Q: What does HSE03 give for HfNCl (space group Pmmn, orthorhombic)?
A: The calculated band gap is 3.03 eV.
As measured, HfNCl (β, R-3m) has a band gap of 3.5 eV (indirect, approximate).

Task: estimate the DFT-PBEsol result for Ta2W2MoN5 (space group P3m1).
Answer: density of states within about 0.4 eV of the Fermi level 0.409 states/eV per atom

Q: What does hybrid DFT (HSE06) give for the (11-20) surface of In3NP2 (space group P3m1) (7.9 Å film)?
A: The ionization energy is 5.72 eV.

Q: What does DFT-PBE give for B20-type MnGe?
A: The formation energy is -0.13 eV/atom.

Q: What does DFT-PBE give for NiO (space group R-3m)?
A: The largest spin moment on one atom is 1.350 μB.
As measured, NiO (R-3m) has an ordered moment of 1.8 μB (NaCl type, rhombohedrally distorted, for Ni).

Q: What does PBE+D3(BJ) give for WNbSSe₃ (space group P3m1, trigonal)?
A: The lattice constant a is 3.321 Å and the lattice constant c is 12.46 Å.

Task: estimate the PET-OMAD-S (machine-learned potential) result for Cd4Te3S (space group P-43m).
Answer: volume 31.7 Å³/atom

Task: estimate the DFT (r2SCAN) result for a N dopant on an O site (N_O) (next to 3 Cd and 3 Mg) in CdMg₂O₃ (space group P-3m1, trigonal) (1 out of 12).
Answer: substitution energy 5.37 eV

Q: What does DFT-PBEsol give for a Cd dopant on a Ga site (Cd_Ga) (site 2 of 2) in GaLu₃O₆ (space group R-3, rhombohedral) (1 out of 4)?
A: The net spin moment of the cell is 1 μB and the largest spin moment on one atom is 0.093 μB.

Task: estimate the DFT-PBEsol result for the (110) surface of PtCoGeSi (space group P4mm) (4.6 Å film).
Answer: density of states within about 0.2 eV of the Fermi level 0.839 states/eV per atom

Q: What does BLYP+D3 give for a neutral Al interstitial in layered hexagonal AlN (space group P63/mmc) (48-atom cell, N-rich) (remark: doubtful: it includes the strain energy of another functional's geometry)?
A: The formation energy is 15.99 eV.

Task: estimate the SCAN result for the (001) surface of rock-salt AlAs (space group Fm-3m) (13.1 Å film) (remark: doubtful: it includes the strain energy of another functional's geometry).
Answer: surface energy 0.47 J/m2

Task: estimate the DFT (r2SCAN) result for a GaGdMg(10-10) slab (space group P-62m, hexagonal) (18.8 Å thick layer).
Answer: net magnetic moment 2.47 μB/atom

Q: What does HSE06@PBE give for a (0 0 1) slab of moganite (SiO₂) (3.4 Å thick layer)?
A: The calculated band gap is 6.61 eV.
As measured, bulk SiO2 (phase not stated) has a band gap of 9.0 eV (300 K).

Q: What does SCAN give for a neutral vacant N site (Va_N) (site 1 of 3) in InSc₃N₄ (space group Pmmm, orthorhombic) (relative to the pure elements, supercell of 32 atoms) (remark: doubtful: it includes the strain energy of another functional's geometry)?
A: The formation energy is 4.53 eV.

Q: What does WC give for a (0 0 1) slab of rammelsbergite (NiAs₂) (8.9 Å thick layer) (remark: doubtful: it includes the strain energy of another functional's geometry)?
A: The surface energy is 1.23 J/m2.

Q: What does PET-OMat-S+D3(BJ) (machine-learned potential) give for Sn₂TiHfS₈ (space group C2/m, monoclinic)?
A: The shear modulus (Hill average) is 27.80 GPa, the Young's modulus (Hill average) is 69.41 GPa, the highest zone-centre vibration of the computed cell is 335.0 cm⁻¹ and the energy of mixing from TiSnS4 and HfSnS4 in the Imma structure is 3.172 meV/atom.

Q: What does DFT-PBEsol give for a neutral Sn-on-Si antisite (Sn_Si) (next to 1 Si and 3 Sn) in SnSi₄C (space group P3m1, trigonal) (-1.6% biaxial epitaxial strain on (0001) (ordered-phase indexing), 24-atom simulation cell, elemental phases as reference) (remark: doubtful)?
A: The formation energy is 0.52 eV.

Task: estimate the SevenNet-0 (machine-learned potential) result for a tr6-CaGe₂(11-20) slab (4.0 Å thick layer).
Answer: surface energy 0.60 J/m2

Q: What does DFT (LDA) give for a freestanding sheet of TaSe₂ (space group P6₃/mmc, hexagonal) (2-layer slab)?
A: The work function is 5.67 eV.
When TaSe2 (P63/mmc) is measured, the work function is 5.5 eV (film, 4 layers, in-situ ultraviolet photoemission).

Task: estimate the DFT-PBEsol result for a neutral Ta-on-Mo antisite (Ta_Mo) in Mo₃Ta (space group R-3m, rhombohedral) (supercell of 32 atoms).
Answer: density of states within about 0.4 eV of the Fermi level 0.524 states/eV per atom

Task: estimate the DFT (r2SCAN) result for an In dopant on a Zn site (In_Zn) in Ga₂ZnSe₄ (space group I-4, tetragonal) (biaxial ε_∥ = +3% on (001), doping level 1/5) (remark: doubtful).
Answer: net spin moment of the cell 0.250 μB and largest spin moment on one atom 0.046 μB

Task: estimate the hybrid DFT (HSE06) result for SiC (space group P-6m2).
Answer: calculated band gap 2.42 eV
Experiment gives SiC (4H, P63mc) a band gap of 3.26 eV (300 K).

Task: estimate the DFT (r2SCAN) result for galena (PbS) (space group Fm-3m, cubic).
Answer: calculated band gap 0.71 eV
Measurements on it find a band gap of 0.4 eV (298 K).

Task: estimate the DFT-PBE result for a Ca dopant on a Li site (Ca_Li) in LiNaN₂O₆ (space group R-3, rhombohedral) (1 out of 4) (remark: doubtful: the moment doesn't fit the electron count, so bands are partly filled on this k-mesh).
Answer: calculated widest gap near the Fermi level 2.763 eV and calculated gap between filled and empty levels 0.000 eV

Task: estimate the HSE06@PBE result for ZnSiO3 (space group Cm).
Answer: calculated widest gap near the Fermi level 2.979 eV and calculated gap between filled and empty levels 2.979 eV

Task: estimate the revPBE result for a (001) surface slab of NiZr (thickness ≈ 8 Å, Pt substituted for the outermost Ni).
Answer: density of states within about 0.2 eV of the Fermi level 0.906 states/eV per atom

Q: What does r2SCAN+rVV10 give for GaAlNAs (space group R3m)?
A: The density of states within about 0.2 eV of the Fermi level is 0.127 states/eV per atom.

Q: What does MACE-MPA-0 (machine-learned potential) give for Al₂CuCo (space group Cmme, orthorhombic)?
A: The volume is 12.4 Å³/atom.

Q: What does DFT-PBE give for Si₃Ge₅ (space group P-43m, cubic)?
A: The bulk modulus is 71 GPa.

Q: What does DFT (r2SCAN) give for Ga4AlP5 (space group I-4)?
A: The hole mass (harmonic mean over directions) is 0.250 m_e.

Task: estimate the DFT (LDA) result for a freestanding sheet of Sn₃GeSe₈ (space group P-3m1, trigonal) (2-layer slab).
Answer: cleavage energy 0.24 J/m2